Ag₂MnGeSe₄ (I4̄2m) | r2SCAN | mean atomic volume: 25.5 Å^3/atom
NbTe₂ (P6₃/mmc) | HSE06 | theoretical bandgap: 0.00 eV; vs experimental value: NbTe2 (C2/m): band gap = 0 eV (a metal, no gap)
C₂₆H₁₂Se₈ (P1̄), on the lattice of C26H12S8 | rVV10 | electron effective mass m*: 2.93 mₑ
ZrIn₂Ga (I4/mmm) | OFR2 | mean atomic volume: 20.2 Å^3/atom
W2S2SeTe (P3m1), -3% biaxial strain in the (0001) plane | r²SCAN+D3(BJ) | strain-induced change in total energy: 30.75 meV/atom | half-trace of the in-plane stress tensor (compression negative): -8.493 GPa
CH4N2Se (P4/nmm) | rev-vdW-DF2 | mean atomic volume: 12.0 Å^3/atom
Hg3BiI3 (Pm), -4.5% uniaxial strain along [010] | PET-MAD-S 1.6 (machine-learned potential) | mean atomic volume: 38.9 Å^3/atom
Ba₃ScAl₂O₉ (P3̄m1), on the lattice of Ba3ScFe2O9 | r2SCAN | theoretical bandgap: 0.00 eV
MoCd₁₂ (Im3̄) | MACE-MPA-0 (machine-learned potential) | mean atomic volume: 22.3 Å^3/atom
C₁₃H₁₂N₂O₂ (P1̄), +2.4% biaxial strain in the (001) plane, other dimensions held | HSE06+D3 | theoretical bandgap: 3.63 eV
BaSrCd₄O₆ (C2/m) | r2SCAN (remark: doubtful: it includes the strain energy of another functional's geometry) | formation enthalpy: -1.75 eV per atom
In₂F₃ (C2/m) | r²SCAN-L (remark: doubtful: it includes the strain energy of another functional's geometry) | formation enthalpy: -2.17 eV per atom
InMnVCl₆ (P312) | optB86b-vdW | magnetic moment: 0.78 Bohr magnetons per atom
Pb₂NbIrO₆ (P4/mmm), P4/mmm order with 33% unlike pairs | LDA | near-Fermi-level density of states (DOS, window half-width ≈ 0.4 eV): 0.275 states/eV per atom
BaAl2ZrO6 (P21/c), +2.4% biaxial strain in the (001) plane | r2SCAN | theoretical bandgap: 4.70 eV
NiCo4Ge2 (R-3m), -1.5% biaxial strain in the (0001) plane | HISS | near-Fermi-level density of states (DOS, window half-width ≈ 0.2 eV): 0.294 states/eV per atom | spin polarization near the Fermi level: -21.60 % | maximum site-projected spin moment: 1.813 μ_B
CuCoAl₂ (P4/mmm) | SevenNet-l3i5 (machine-learned potential) | frequency of the lowest Γ-point optical mode (negative values denote imaginary frequencies): 57.45 cm^-1
Ti₂GeAs₃ (P4̄m2) | PET-MAD-S 1.6 (machine-learned potential) | frequency of the lowest Γ-point optical mode (negative values denote imaginary frequencies): 99.67 cm^-1
CoFe₃Ni₄ (P4/mmm), +3% shear strain between [100] and [001] | SOGGA | near-Fermi-level density of states (DOS, window half-width ≈ 0.2 eV): 0.753 states/eV per atom | spin polarization near the Fermi level: -45.34 % | maximum site-projected spin moment: 2.523 μ_B
cubic KMnCl₃, -3% biaxial strain in the (111) plane, other dimensions held | r²SCAN+rVV10 (remark: doubtful) | harmonic average of the effective mass of holes over crystal directions: 1.100 mₑ
hexagonal CrSi₂, +1% uniaxial strain along [11-20] | HSE06 | theoretical min. direct gap: 1.618 eV | strain-induced change in total energy: 1.408 meV/atom | axial stress under uniaxial loading (tensile positive): 4.101 GPa; vs experimental value: unstrained CrSi2 (P6222): smallest direct gap = 0.67 eV (optical absorption)
Ti₂PtPdGa₂ (P6̄m2) | OFR2 | mean atomic volume: 14.9 Å^3/atom
HfV₆Mn₂ (C2/m) | rVV10 | theoretical bandgap: 0.00 eV
BaTiO3 (P3m1) | SevenNet-l3i5 (machine-learned potential) | formation enthalpy: -2.56 eV per atom; vs experimental value: BaTiO3 (P4mm): formation enthalpy = -1660 kJ/mol (298 K, Barin's thermochemical tables)